Computed values

We ran r2SCAN meta-GGA on CuNiO2 in C2/m and found that its volume is 10.3 Å³/atom. When Sc2BiTe in C2/m is calculated with HISS+SOC, the volume is 25.9 Å³/atom. We ran r2SCAN meta-GGA on Au3 In1 in #59 and found that its volume is 18.4 Å³/atom. As measured, it has a volume of 17.98 Å³/atom (diffraction). When Au2SbTe in R-3m is calculated with MACE-MPA-0 (machine-learned potential), the volume is 24.3 Å³/atom. We ran DFT (PBEsol) on In2 S2 Se2 Zn1 in #35 and found that its volume is 25.0 Å³/atom. We ran DFT (PBEsol) on Br1 Cl1 La2 O8 Sb4 in #139 and found that its volume is 16.5 Å³/atom. We ran r2SCANh on Cr1 Cs2 H6 Mg1 in #164 and found that its volume is 17.4 Å³/atom. When Zn12SiGe5O24 in P1 is calculated with DFT (PBEsol), the volume is 13.2 Å³/atom. When Br6 Ca2 K1 Na1 in #146 is calculated with PBEsol+D3, the volume is 31.1 Å³/atom. We ran DFT (PBEsol) on Al1 C3 Mg2 Nb6 in #8 (remark: doubtful: it relaxed to a cell whose proportions differ from the given one's by over 8%) and found that its volume is 15.2 Å³/atom. When C4 Ga1 Hf8 In1 Te2 in #44 is calculated with DFT (PBEsol), the volume is 16.8 Å³/atom. We ran r2SCAN meta-GGA on Co1 Pt5 W2 in #38 and found that its volume is 14.7 Å³/atom. We ran PET-OMat-S (machine-learned potential) on Co3 Fe5 in #229 and found that its volume is 11.5 Å³/atom. We ran DFT-LDA on Cu1 Ge1 Ti1 in #139 and found that its volume is 13.8 Å³/atom. When Al3 Ti1 Zr2 in #194 is calculated with r2SCAN meta-GGA, the volume is 18.4 Å³/atom. When Pd3Se4 in C2/m is calculated with r2SCAN meta-GGA, the volume is 19.7 Å³/atom. When Au2 Ge3 In1 Mg3 in #8 is calculated with MACE-MPA-0 (machine-learned potential), the volume is 20.8 Å³/atom. We ran DFT (PBEsol) on F3 Pb1 in #225 and found that its volume is 22.4 Å³/atom. When Sr2CaIn2As4 in C2/m is calculated with HSE06 hybrid DFT, the volume is 29.6 Å³/atom. We ran r2SCAN meta-GGA on Ge2 La3 Ni3 in #63 and found that its volume is 22.2 Å³/atom. We ran r2SCAN meta-GGA on Sn1 V2 W3 in #65 and found that its volume is 15.7 Å³/atom. We ran DFT (PBEsol) on Ag1 C2 Ga1 V4 in #187 and found that its volume is 11.9 Å³/atom. When MgCd2Te3 in Cc is calculated with DFT (PBEsol), the volume is 33.9 Å³/atom. When Cd5 S1 Se2 Te2 in #8 is calculated with HSE06 hybrid DFT, the volume is 30.6 Å³/atom. We ran HSE06 hybrid DFT on Ag2 B1 Ga1 O4 in #82 and found that its volume is 11.3 Å³/atom. We ran SevenNet-l3i5 (machine-learned potential) on Mg1 O4 S1 in #216 and found that its volume is 20.1 Å³/atom. Experimentally, Mg1 O4 S1 (Pnma) has a volume of 11.30 Å³/atom (4 K, diffraction). When Cu2CrSnS4 in P-42m is calculated with r2SCAN meta-GGA, the volume is 20.2 Å³/atom. When La2 N2 O3 Sc2 in #8 is calculated with r2SCAN meta-GGA, the volume is 15.8 Å³/atom. When Ga8 Ge1 Pt6 in #148 is calculated with PET-OMAD-S (machine-learned potential), the volume is 16.4 Å³/atom. When Ag1 Au3 Ga2 Ti2 in #99 is calculated with HSE06 hybrid DFT, the volume is 17.0 Å³/atom. When BeCd3Te4 in P-43m is calculated with r2SCAN-L, the volume is 31.8 Å³/atom. We ran MACE-MPA-0 (machine-learned potential) on Fe1 Ni2 in #141 and found that its volume is 11.3 Å³/atom.